Calculated properties

As measured, Si (Fd-3m) at ambient pressure has a volume of 20.02 Å³/atom (diffraction). PET-MAD-S 1.6 (machine-learned potential) predicts that open-framework elemental silicon (Si24) (Cmcm) (at 2 GPa) has an average volume per atom of 21.3 Å^3/atom.